* ordered PtSi$_{0.5}$Ge$_{0.5}$ (space group Pmc2$_{1}$, #26), -0.5% biaxial strain in the (001) plane: PBE DOS within ~0.2 eV of E$_{F}$ 0.246 states/eV per atom, ΔE vs. the undeformed cell 0.628 meV per atom, average in-plane stress (σ$_{xx}$ + σ$_{yy}$)/2 (tensile > 0) -1.117 GPa
* Sn3C2Ge (space group P3m1): rVV10 theoretical bandgap 0.00 eV
* TaNb$_{3}$CN$_{2}$ (space group I4mm, #107), at 6 GPa: SCAN DOS within ~0.2 eV of E$_{F}$ 0.403 states/eV per atom
* SnTe (space group F-43m): r²SCAN (remark: doubtful: it includes the strain energy of another functional's geometry) E − E(Cmcm) 282.3 meV per atom
* SnSiGeO$_{6}$ (space group P1, #1), -4.5% biaxial strain in the (001) plane: r2SCAN+rVV10 (remark: doubtful) m$_{h}$* (harmonic average over directions) 6.452 mₑ
* ordered Sn$_{0.5}$GeSi$_{1.5}$N$_{4}$ (space group Pm, #6): PBE ΔH$_{f}$ -0.39 eV atom⁻¹
* ordered Cd$_{0.5}$Zn$_{0.5}$O (space group Cm, #8), +1.5% biaxial strain in the (001) plane, other dimensions held: PBE mean nearest-neighbour (NN) spacing 2.090 Å, d$_{min}$(O–first shell) 2.022 Å, maximum first-shell bond length around oxygen 2.286 Å
* orthorhombic zinc germanium nitride: PET-OMat-S (machine-learned potential) ΔH$_{f}$ -0.25 eV atom⁻¹
* cubic TaBiBa$_{2}$O$_{6}$, +2% uniaxial strain along [111]: PBEsol m$_{h}$* (harmonic average over directions) 0.360 mₑ, ΔE vs. the undeformed cell 1.526 meV per atom, σ$_{uniaxial}$ (tensile > 0) 1.404 GPa
* GaAlNAs (space group P3m1, #156): PET-OMat-S (machine-learned potential) ΔH$_{f}$ -0.30 eV atom⁻¹
* Fe (space group Fm-3m): CHGNet 0.3.0 (machine-learned potential) C$_{11}$ 31.82 GPa, C$_{12}$ 53.48 GPa, C$_{44}$ 67.36 GPa
* NiSnCl6 (space group R3): rev-vdW-DF2 density ρ 3.416 g/cm³, mean nearest-neighbour (NN) spacing 2.402 Å, lattice parameter a 6.149 Å, c-axis length 17.38 Å, avg. NN distance at the Cl site (2 neighbors) 2.432 Å
* ordered Zn$_{0.5}$Hg$_{0.5}$Se$_{0.75}$Te$_{0.25}$ (space group Pm, #6), -2.4% uniaxial strain along [100]: r²SCAN ΔE vs. the undeformed cell 3.699 meV per atom, σ$_{uniaxial}$ (tensile > 0) -1.801 GPa
* GaBNAs (space group R3m, #160), at 2 GPa: SevenNet-0 (machine-learned potential) cell volume per atom 13.4 Å³/atom
* MoNb (space group Cmmm, #65), +2.25% shear strain between [010] and [100]: LDA DOS within ~0.2 eV of E$_{F}$ 0.593 states/eV per atom, mean Fermi speed 8.076 10⁵ m/s, ΔE vs. the undeformed cell 1.523 meV per atom, shear stress 1.327 GPa
* gamma-aluminum hydride, -4.5% biaxial strain in the (010) plane: PBEsol lattice parameter a 5.181 Å, unit-cell parameter b 7.533 Å, c-axis length 5.492 Å, density ρ 1.395 g/cm³, mean nearest-neighbour (NN) spacing 1.685 Å, d$_{min}$(Al–first shell) 1.651 Å [measured: AlH3 (Pnnm): a = 5.381, b = 7.356, c = 5.775 Å (synchrotron X-ray powder diffraction, on the paper's own axes); unstrained AlH3 (R-3c): density = 1.48 g/cm³]
* GeSi$_{2}$N$_{4}$ (space group Cc, #9), -0.75% biaxial strain in the (001) plane: GFN1-xTB (tight binding) (remark: doubtful) m$_{h}$* (harmonic average over directions) 2.759 mₑ
* WMoSe4 (space group P-6m2), +1.5% biaxial strain in the (0001) plane, other dimensions held: PBE+D3(BJ) (remark: doubtful) orientationally averaged electronic relative permittivity ε$_{r}$,∞ 13.73, n$_{∞}$ (orientational average) 3.705
* Ge$_{2}$InSbTe$_{5}$ (space group Cm, #8): HSE06 theoretical direct gap E$_{g}$,dir 0.629 eV
* KCuTiN2 (space group P-4m2): GW (G0W0 from LDA) theoretical direct gap E$_{g}$,dir 2.122 eV
* SnNiIn$_{2}$ (space group Fm-3m, #225): PBE cell volume per atom 21.9 Å³/atom
* brucite-type CdH$_{2}$O$_{2}$: rev-vdW-DF2 C$_{13}$ 23.13 GPa, C$_{33}$ 54.95 GPa, C$_{44}$ 18.72 GPa, polycrystalline Poisson's ratio ν (Hill average) 0.287
* PdNi3GeSi3 (space group Pm), -2.25% biaxial strain in the (100) plane, other dimensions held: PET-OMat-S (machine-learned potential) ΔE vs. the undeformed cell 13.86 meV per atom, average in-plane stress (σ$_{xx}$ + σ$_{yy}$)/2 (tensile > 0) -7.910 GPa
* AlInBN$_{3}$ (space group P3m1, #156): PBEsol (remark: without LO-TO splitting) highest-frequency Γ mode without LO–TO splitting 1096 cm-1